Simulation summary

1. strontium palladium oxide (SrPdO3) (space group Pnma): r2SCAN+rVV10 volume per atom 12.2 Å^3/atom
2. intermetallic FeCo4Ni (space group P4/mmm): r2SCAN volume per atom 11.0 Å^3/atom
3. Ag4 Ba4 K2 Li2 Po3 Te9 (space group Pmm2): r2SCAN+rVV10 volume per atom 31.3 Å^3/atom
4. Mg3Sb2 (magnesium antimonide) (space group P2/m): r2SCAN volume per atom 28.2 Å^3/atom; vs experiment: Mg3Sb2 (P-3m1): volume = 26.18 Å³/atom (diffraction)
5. Ge5 S1 Se1 Te3 (space group R3m): r2SCAN+rVV10 volume per atom 24.9 Å^3/atom
6. Cd1 Cs2 Ga1 Rb1 Te4 (space group P2_12_12_1): HSE06 volume per atom 42.9 Å^3/atom
7. magnesium zinc oxide (MgZn2O3) (space group Immm): r2SCAN volume per atom 9.6 Å^3/atom
8. bismuth titanium tungsten oxide (BiTiWO6) (space group R3): r2SCAN volume per atom 12.9 Å^3/atom
9. Si3PON5 (space group Pc): r2SCAN volume per atom 11.5 Å^3/atom
10. Mn1 O5 Si1 Ti1 (space group P-1): r2SCAN+U volume per atom 11.5 Å^3/atom
11. zirconium tantalum nitride (ZrTa2N) (space group P4/nmm): r2SCAN volume per atom 15.4 Å^3/atom
12. C1 Mg1 S2 Y2 (space group P-3m1): HSE06 volume per atom 18.5 Å^3/atom